Simulation summary

Crystal; Symmetry; Case; Theory; Result; experiment
Sr2PbO3; Imm2; -; DFT-HSE06; computed smallest direct gap 1.63 eV; -
CaPd3H; Pm-3m; element: H; r2SCAN, harmonic; "lowest zone-center optical phonon frequency from r2SCAN (imaginary modes shown as negative) -254 cm-1; highest zone-centre mode frequency from r²SCAN, neglecting LO–TO splitting 221 cm-1; lowest r2SCAN vibrational frequency among modes that double the unit cell (negative for an imaginary mode) -254 cm-1; maximum phonon frequency (r2SCAN) 240 cm-1"; -
hexagonal Bi₂Pt₂Cs; P6₃/mmc; -; DFT-r2SCAN; net magnetization 0.00 μB per atom; -
rhombohedral GaBiO₃; R3c; -; r2SCAN, for one domain at 0 K; unsigned longitudinal piezoelectric modulus d in the c direction 16.6 pC/N; -
UO2(SO4); P31; -; DFT-r2SCAN; "D_calc 4.53 g/cm³; E_hull (compound itself excluded from the hull) 54 meV per atom; E_coh 5.50 eV per atom"; UO2(SO4) (phase not stated): density = 5.24 g/cm³
tetragonal Sn₃InBa; I4mm; -; anisotropic Eliashberg theory in PBEsol; critical temperature within the anisotropic Migdal–Eliashberg formalism 1.6 K; -
monoclinic WDyN₂; C2/m; -; PET-OMat, quasi-harmonic to first order (on a structure that the potential relaxed and DFT didn't); "MLIP-predicted CLTE at T = 300 K, averaged over the three axes 5.8 ×10⁻⁶ K⁻¹; MLIP-predicted mean CLTE, 300 K to 1000 K 6.9 ×10⁻⁶ K⁻¹; Grüneisen γ (300 K, ML potential) 1.48"; -
CaCdIn6; Fm-3m; -; DFT-PBEsol; volume 24.7 A^3/atom; -
PdAu2Al6; Immm; -; DFT-r2SCAN; second-highest principal plasma energy divided by the highest 0.97; -
C15 Rh₂Y; -; -; DFT-PBEsol; volume 17.2 A^3/atom; volume = 17.29 Å³/atom (diffraction)
hexagonal BiSn₂Ba₆; P6̄2m; -; DFT-r2SCAN; net magnetization 0.10 μB per atom; -
tetragonal ThAc₂O₄Te; P4/mmm; -; r2SCAN, averaged at 300 K; average effective mass of holes 0.67 mₑ; -
orthorhombic Cs₄K₂O₆; Immm; -; DD-RSH-CAM with spin-orbit coupling; computed VBM–CBM gap 5.58 eV; -
tetragonal Pt₃SrP; P4mm; -; PBEsol, harmonic; "PBEsol frequency of the lowest zone-center optical mode (imaginary given as negative) 82 cm-1; PBEsol wavenumber of the highest mode at q = 0 with no LO-TO correction 415 cm-1; min ω_ph(q) over cell-doubling q (PBEsol, < 0 if imaginary) 51 cm-1; most negative phonon frequency (PBEsol, 0 if no imaginary modes) 0 cm-1; PBEsol highest phonon frequency ω_max 425 cm-1; ⟨ω_ph⟩ from PBEsol 152 cm-1"; -
hexagonal Hg₂Li₃Na; P6/mmm; -; DFT-r2SCAN; volume 21.6 A^3/atom; -
tetragonal Ti₄CaBa₃O₁₂; P4mm; -; DFT-r2SCAN; volume 12.7 A^3/atom; -